Calculated properties

Cs3In3Sb2 (cesium indium antimonide) (R-3m, No. 166) by DFT (r2SCAN) => enthalpy of formation -0.24 eV/atom
B4BiAsSb2 (Amm2, No. 38), (001) plane strained biaxially by -0.8% by evGW0@r²SCAN => theoretical Eg (direct) 1.094 eV, optical transition energy (median) 5.385 eV
Hf3Br2Cl4 (P3m1) by HSE06+D3 => theoretical Eg (direct) 2.134 eV
intermetallic ScTi4Mg5 (P4/mmm, No. 123) by MS0 (remark: doubtful: it includes the strain energy of another functional's geometry) => enthalpy of formation 0.14 eV/atom
Cs3K2AgSb2 (cesium potassium silver antimonide) (R-3m, No. 166), (10-10) plane strained biaxially by -1.2% by hybrid DFT (HSE06) (remark: doubtful) => harmonic mean of the directional hole effective masses 1.197 m0
zinc-blende BeSe (F-43m) by hybrid DFT (HSE06) => theoretical band gap 3.48 eV [lab value: band gap 4.2 eV]
Pt16BiSb (platinum bismuth antimonide) (C2/m, No. 12) by PET-OMat-S (machine-learned potential) => atomic volume 16.4 Å^3/atom
manganese(III) fluoride (C2/c, No. 15), parallel (FM) spin order by DFT (PBEsol) => electronic DOS in a window of about ±0.4 eV centered on the Fermi energy 0.144 states/eV per atom, spin polarization around the Fermi energy 99.61 %, maximum spin magnetic moment on a single atom 3.707 Bohr magnetons [lab value: MnF3 (monoclinic, C2/c): ordered moment 4 μB (for Mn, 4.2 K)]
Gd3Si7 (gadolinium silicide) (Cmmm, No. 65) by DFT (PBEsol) (remark: without LO-TO splitting) => highest phonon wavenumber at q = 0 (without LO–TO splitting) 430 cm^-1
intermetallic Mn2Co3Au3 (Pmmm, No. 47) by DFT (r2SCAN) => K0 143 GPa
strontium orthostannate (Fddd, No. 70) by DD-r²SCANH => theoretical band gap 5.39 eV [lab value: Sr2SnO4 (Cmce): optical gap 4.6 eV (roughly, at an unstated temperature, by optical absorption)]
AuInS2 (Pna21) by DFT (r2SCAN) => atomic volume 24.9 Å^3/atom
PtTiS2Se2 (P-3m1, No. 164) by B3LYP => theoretical Eg (direct) 0.777 eV
SnCd2HgS4 (tin cadmium mercury sulfide) (I-42m, No. 121) by DFT (PBEsol) => harmonic mean of the directional hole effective masses 1.006 m0, optical transition energy (median) 4.168 eV
Ti4AlN3 (titanium aluminum nitride) (P63/mmc, No. 194) by hybrid DFT (HSE06) => enthalpy of formation -1.59 eV/atom
VMn2Ge (vanadium manganese germanide) (P4/mmm, No. 123), (100) plane strained biaxially by -1.2% by DFT (LDA) => magnetization M 0.19 μ_B/atom
Cu2HgAl2S5 (copper mercury aluminum sulfide) (Cc, No. 9) by revPBE0 (remark: doubtful: it includes the strain energy of another functional's geometry) => E − E(Cm order, 68% unlike pairs) 33.73 meV/atom
C30H12O4 (P-1, No. 2), external pressure of 4 GPa by rVV10 => distance from C to its farthest first-shell neighbor 1.452 angstrom, volumetric change -13.40 %
MnAl2TiO6 (manganese aluminum titanium oxide) (R3, No. 146) by AM05 (remark: not the ground state) => maximum spin magnetic moment on a single atom 4.438 Bohr magnetons
intermetallic MnCo4MgAl2 (Pmmm, No. 47) by PET-OMat-S (machine-learned potential) => enthalpy of formation -0.27 eV/atom
Tl2PdS2 (thallium palladium sulfide) (Cmc21, No. 36), lattice fixed to that of K2PdS2 by PBE0 => theoretical Eg (direct) 1.521 eV
intermetallic BaZrIrAl (F-43m, No. 216) by mTASK (remark: doubtful: the gap is so narrow that the bands may be inverted) => harmonic mean of the directional hole effective masses 0.204 m0
C20H14N4 (P-1, No. 2), external pressure of 6 GPa by rVV10 => harmonic mean of the directional hole effective masses 1.353 m0
Y4BiSb3 (yttrium bismuth antimonide) (Cmmm, No. 65) by DFT (PBEsol) => electronic DOS in a window of about ±0.2 eV centered on the Fermi energy 0.153 states/eV per atom
LuMn4FeAl7 (Imm2) by DFT (PBE) => magnetization M 0.00 μ_B/atom
intermetallic Ag3AuIn8 (I4/m, No. 87) by DFT (LDA) (remark: doubtful: it includes the strain energy of another functional's geometry) => relative energy E_rel (reference: P422 ordering) 1.388 meV/atom
CIF3 (Cmc21) by SevenNet-0+D3(BJ) (machine-learned potential) => atomic volume 19.8 Å^3/atom
K2NaLaF6 (potassium sodium lanthanum fluoride) (P4/mcc, No. 124) by DFT (PBEsol) => relative energy E_rel (reference: I4/m ordering) 53.29 meV/atom
Ir4Hf8As3P (Cm, No. 8), lattice fixed to that of Hf8Ni4As3P by DFT (r2SCAN) => electronic DOS in a window of about ±0.4 eV centered on the Fermi energy 0.522 states/eV per atom
La3NbO7 (lanthanum niobium oxide) (Cmcm, No. 63) by DFT (PBEsol) => atomic volume 14.6 Å^3/atom [lab value: volume 15.01 Å³/atom (diffraction)]
SnGeSe2 (P21/m, No. 11) by r²SCAN+rVV10 => D_calc 5.685 g/cc, mean nearest-neighbour (NN) spacing 2.621 angstrom
GdNiO2 (gadolinium nickel oxide) (P4/mmm, No. 123) by hybrid DFT (HSE06) => atomic volume 12.0 Å^3/atom